r2SCAN+rVV10 run on NiAs-type scandium monotelluride (P6₃/mmc) finished: density of electronic states g(E) within roughly 0.2 eV on either side of the Fermi level = 0.715 states/eV per atom, ⟨v_F⟩ = 3.609 10⁵ m/s
HSE06 hybrid DFT run on Y₃AsTe₂ (P-3m1), under biaxial strain of -0.75% in the (0001) plane finished: density of electronic states g(E) within roughly 0.2 eV on either side of the Fermi level = 0.405 states/eV per atom, strain energy E_s = 1.006 meV per atom, average in-plane stress (tensile positive) = -0.736 GPa
r2SCAN meta-GGA run on Mn₃Ni (Pm-3m) (remark: doubtful: a missing or small moment may come from starting with too little spin, or none) finished: density of electronic states g(E) within roughly 0.2 eV on either side of the Fermi level = 1.206 states/eV per atom
optB86b-vdW run on WPt₂ (I4/mmm) (remark: doubtful: the average over energy may be far from the value at the Fermi level itself, and can even change the other way) finished: density of electronic states g(E) within roughly 0.2 eV on either side of the Fermi level = 0.585 states/eV per atom
DFT-LDA run on ZrGe (Cmcm), on the lattice of ZrSi finished: density of electronic states g(E) within roughly 0.2 eV on either side of the Fermi level = 0.279 states/eV per atom, ⟨v_F⟩ = 4.753 10⁵ m/s
AM05 run on AgInSn2 (P4/mmm), +4.5% shear strain between [100] and [001] finished: density of electronic states g(E) within roughly 0.2 eV on either side of the Fermi level = 0.381 states/eV per atom, ⟨v_F⟩ = 9.529 10⁵ m/s, shear component of the stress tensor = 0.368 GPa
r2SCAN+rVV10 run on CrW₂CN₂ (C2), at 5 GPa finished: density of electronic states g(E) within roughly 0.2 eV on either side of the Fermi level = 0.272 states/eV per atom, spin polarisation of the electronic states near the Fermi level = 55.86 %, maximum spin magnetic moment on a single atom = 1.921 μ_B
PBEsol+SOC run on As₃BN₄ (P-43m), lattice fixed to that of In₃BN₄ finished: density of electronic states g(E) within roughly 0.2 eV on either side of the Fermi level = 0.573 states/eV per atom
WC run on ordered Hf₀.₅Ti₀.₅Nb₄ (Cmmm), under biaxial strain of +4.5% in the (010) plane finished: density of electronic states g(E) within roughly 0.2 eV on either side of the Fermi level = 1.425 states/eV per atom
r2SCAN meta-GGA run on Ta2NbSi (Ama2) finished: density of electronic states g(E) within roughly 0.2 eV on either side of the Fermi level = 1.032 states/eV per atom
r2SCAN meta-GGA run on BaHfBi₂ (R-3m), +2% equibiaxial strain in (0001), other strain components zero finished: density of electronic states g(E) within roughly 0.2 eV on either side of the Fermi level = 0.176 states/eV per atom, ⟨v_F⟩ = 5.097 10⁵ m/s, strain energy E_s = 8.489 meV per atom, average in-plane stress (tensile positive) = 1.928 GPa
vdW-DF3-opt1 run on Zr5MoSi4 (P4/m) finished: density of electronic states g(E) within roughly 0.2 eV on either side of the Fermi level = 0.477 states/eV per atom
OFR2 run on Au₃GaBi₂ (I4/mmm) finished: density of electronic states g(E) within roughly 0.2 eV on either side of the Fermi level = 0.425 states/eV per atom
HSE06 hybrid DFT run on MgZr6Al (P4/mmm) finished: density of electronic states g(E) within roughly 0.2 eV on either side of the Fermi level = 0.697 states/eV per atom, isotropic shear modulus μ (Hill approximation) = 52.82 GPa, isotropic Young's modulus in the Voigt–Reuss–Hill (VRH) scheme = 133.0 GPa, stiffness matrix element C11 = 145.2 GPa, stiffness matrix element C12 = 65.74 GPa, stiffness matrix element C13 = 65.62 GPa
r2SCAN+SOC run on Ag₈Al (I4/mmm), +3% equibiaxial strain in (110), other strain components zero finished: density of electronic states g(E) within roughly 0.2 eV on either side of the Fermi level = 0.274 states/eV per atom, strain energy E_s = 19.59 meV per atom, average in-plane stress (tensile positive) = 5.608 GPa
PBEsol+SOC run on L12 Mn3Ge (Pm-3m), +2% biaxial strain in the (001) plane, other dimensions held finished: density of electronic states g(E) within roughly 0.2 eV on either side of the Fermi level = 1.248 states/eV per atom, maximum spin magnetic moment on a single atom = 2.451 μ_B, maximum absolute m_orb over all atomic sites = 0.015 μ_B; vs experiment: unstrained Mn3Ge (Pm-3m): ordered moment = 0.87 μB (powder, for Mn, saturation magnetisation per Mn)
HSE06 hybrid DFT run on Ti₄CuAg (Cmmm) finished: density of electronic states g(E) within roughly 0.2 eV on either side of the Fermi level = 0.329 states/eV per atom
r2SCAN-L run on FeB-type hafnium monosilicide (Pnma) finished: density of electronic states g(E) within roughly 0.2 eV on either side of the Fermi level = 0.218 states/eV per atom
HSE06 hybrid DFT run on Nb₃W (Pm-3n), +1.12% shear, axes [001] and [110] finished: density of electronic states g(E) within roughly 0.2 eV on either side of the Fermi level = 1.022 states/eV per atom, strain energy E_s = -0.488 meV per atom, shear component of the stress tensor = -0.572 GPa
r2SCAN+SOC run on Ga₃AlN₃As (P3m1), +1.2% shear, axes [1-100] and [11-20] finished: density of electronic states g(E) within roughly 0.2 eV on either side of the Fermi level = 0.104 states/eV per atom, strain energy E_s = 0.321 meV per atom, shear component of the stress tensor = 0.758 GPa
HSE06 hybrid DFT run on L12 VRh₃, ε_[001] = -2.4%, uniaxial finished: density of electronic states g(E) within roughly 0.2 eV on either side of the Fermi level = 0.380 states/eV per atom, ⟨v_F⟩ = 6.580 10⁵ m/s, strain energy E_s = 8.252 meV per atom, stress along the uniaxial loading direction (positive for tension) = -8.392 GPa
HISS+SOC run on AuAgCu (I4mm) finished: density of electronic states g(E) within roughly 0.2 eV on either side of the Fermi level = 0.188 states/eV per atom, ⟨v_F⟩ = 14.11 10⁵ m/s
r2SCAN meta-GGA run on Ni2S (Cmcm) finished: density of electronic states g(E) within roughly 0.2 eV on either side of the Fermi level = 0.911 states/eV per atom
LDA (VWN) run on Mo₂Si (I4/mcm) finished: density of electronic states g(E) within roughly 0.2 eV on either side of the Fermi level = 0.782 states/eV per atom